Calculated properties

We ran DFT-r2SCAN on the (100) face of Mg4La3Si4 in Immm and found that its vacuum work function is 3.42 eV.
We ran r²SCAN's bands fitted to HSE06's (with spin-orbit coupling) on kesterite ZnCu2SiTe4 and found that its Eg of the adopted band structure in HSE06 with spin-orbit interaction is 1.27 eV.
When the (100) surface of Ba2CaWO6 in I4/m is calculated with DFT-r2SCAN, the surface energy γ is 1.07 J/m2.
We ran phonons alone in PBEsol, with the spins held in order, at 300 K on Fe2MnGe3 in Cmmm and found that its phonon-limited electron mean free path at 300 K is 4.5 nm and its resistivity due to electron-phonon scattering at 300 K is 36.53 μΩ·cm.
When NiO in Fm-3m is calculated with Boltzmann equation in the hybrid HSE06, the relative weight of the Wigner coherence term in κ_lat at 300 K (BTE with the HSE06 hybrid functional) is 0.00 % and the avg. phonon linewidth/frequency (300 K, BTE, HSE06) is 1.50 %.
When AlZn2CuS4 in I-42m is calculated with DFT-r2SCAN (remark: without LO-TO splitting), the highest Γ-point phonon frequency is 437 cm-1.
When Nb2Sr5O10 in Cmc2_1 is calculated with r²SCANh, the clamped-ion dielectric permittivity ε(∞) is 3.58, the minimum optical phonon frequency at q = 0 is -106 cm-1 and the highest Γ-point phonon frequency including LO–TO splitting is 820 cm-1.
When ScKTe4 in P4/nbm is calculated with DFT-r2SCAN, the magnetization M is 0.00 μ_B/atom.
When the (102) face of CoCaN in P4_2/mmc is calculated with DFT-r2SCAN, the surface energy γ is 1.46 J/m2.
When hexagonal Mg3BN3 is calculated with DFT-r2SCAN, the clamped-ion dielectric permittivity ε(∞) is 3.84, the minimum optical phonon frequency at q = 0 is 53 cm-1, the highest Γ-point phonon frequency including LO–TO splitting is 1848 cm-1, the ω_min of the polar optical modes is 187 cm-1 and the static birefringence Δn(0) is 1.17.
When ReGe2 in C2/m is calculated with G₀W₀@r²SCAN, the G0W0 electron lifetime at 2 eV is 9.4 fs, the electron λ_inel (2 eV, G₀W₀) is 3.7 nm, the electron λ_inel (5 eV, G₀W₀) is 1.8 nm, the hot-hole lifetime at 2 eV (G0W0) is 5.4 fs and the G0W0 hole inelastic mean free path at 2 eV is 1.7 nm.
When Ga2Te3 in Cc is calculated with DD-RSH-CAM with spin-orbit coupling, the calculated band-gap energy is 1.31 eV. When Ga2Te3 (sphalerite, F-43m) is measured, the band gap is 1.35 eV (298 K).
When Al6Fe5 in Immm is calculated with DFT-r2SCAN, the maximum magnetic moment on an individual atom is 2.47 μ_B, the saturation magnetisation μ_0M_s is 0.00 T, the magnitude of the spin polarisation of the Fermi-level density of states is 0.00 % and the energetic preference for ferromagnetism over the lowest-lying alternative ordering is -16 meV per magnetic atom.
We ran Boltzmann equation in r²SCAN+rVV10 on ZnCd3S4 in I-42m (temperature: 300) and found that its r²SCAN+rVV10 κl,avg at T = 300 K is 8.12 W/mK, its worst-direction phonon thermal conductivity kph at 300 K (Boltzmann transport, r2SCAN) is 7.53 W/mK, its κL,max/κL,min at 300 K (r2SCAN, BTE) is 1.12, its mean ratio of phonon line width to phonon frequency at 300 K (DFT-BTE, r2SCAN) is 0.88 % and its coherence fraction κC/(κP + κC) at 300 K from r2SCAN BTE calculations is 1.18 %.
When the (001) face of HfBa2O4 in I4/mmm is calculated with DFT-r2SCAN, the surface energy γ is 0.59 J/m2.
When HgMg2Te3 in Imm2 (temperature: 300, mass of: Hg, mass: 24.3) is calculated with Boltzmann equation in r²SCAN+rVV10, with Hg's mass set to 24.3, the average lattice thermal conductivity at 300 K (BTE, r2SCAN) with the atomic mass of one element changed is 4.05 W/mK, the phonon thermal conductivity κph in the highest-κ direction at 300 K, from the Boltzmann equation with r2SCAN and a modified mass for one element is 4.52 W/mK, the κ_lat along the lowest-conductivity axis (T = 300 K, BTE, r²SCAN, mass of one atomic species changed) is 3.66 W/mK, the κ_lat anisotropy ratio (max/min) at 300 K from the r2SCAN phonon BTE with mass substitution on a single element is 1.24, the direction-averaged κL at 300 K without isotope scattering (r2SCAN phonon BTE, modified atomic mass for one element) is 4.12 W/mK and the average phonon linewidth-to-frequency ratio at 300 K from the r2SCAN Boltzmann transport equation with the mass of one element modified is 3.10 %.
We ran DFT-HSE06 on Ga3InN4 in P-43m and found that its calculated direct band gap is 2.16 eV, its crystallographic density Dx is 6.40 g/cm³ and its signed distance to the hull of all other phases (positive above) is 74 meV atom⁻¹. As measured, In0.25Ga0.75N (alloy, wurtzite, P63mc) has a band gap of 2.71 eV (film, spectroscopic ellipsometry).
We ran DFT-r2SCAN on Ru2Ba3O9 in R-3m and found that its maximum magnetic moment on an individual atom is 0.88 μ_B, its saturation magnetisation μ_0M_s is 0.00 T and its magnitude of the spin polarisation of the Fermi-level density of states is 0.00 %.
When stannite ZnCu2GeS4 in I-42m is calculated with DFT-HSE06, the κph(300 K) along a from HSE06 Boltzmann transport calculations is 8.42 W/mK, the κ_lat along the b axis at 300 K from the phonon Boltzmann equation in HSE06 is 8.42 W/mK, the c-axis lattice thermal conductivity at 300 K from the Boltzmann transport equation with HSE06 is 7.40 W/mK, the Λ50 at 300 K (phonon BTE, HSE06) is 154.1 nm, the HSE06-BTE average κ_lat at 300 K with no isotope scattering is 8.17 W/mK and the Γ_4ph/Γ_total of heat-carrying modes (300 K, BTE, HSE06) is 14.0 %.
We ran DFT-r2SCAN on the (001) face of BeCu2SiS4 in I-42m and found that its surface energy γ is 0.69 J/m2.
We ran HSE06+D3 on KSeH in R3m and found that its highest Γ-point phonon frequency without LO–TO splitting (HSE06) is 2381 cm-1, its dS/dΩ of the strongest Raman line with ω > 50 cm⁻¹ (HSE06) is 457.5 10⁻⁹ per cm and steradian, its area of the most intense Raman band as a percentage of the total spectral area (HSE06) is 73 %, its sum of HSE06 scattering efficiencies of all Raman peaks above 50 cm⁻¹ excluding longitudinal optical phonons is 624.6 10⁻⁹ per cm and steradian and its wavenumber of the most intense Raman band calculated with HSE06 is 2381 cm-1.
When Ba3Ge2N2 in P2_1/m is calculated with Meep, on r²SCAN, the wire-grid extinction ratio (ER) at λ = 248 nm is 23.6 dB and the TM transmittance of the wire-grid polarizer at 248 nm is 45 %.
We ran DFT-r2SCAN on Al2ZnGeN4 in I-42m and found that its calculated band-gap energy is 3.31 eV.
When Ag2SO3 in P21/c is calculated with DFT-r2SCAN (remark: without LO-TO splitting), the highest Γ-point phonon frequency is 1013 cm-1.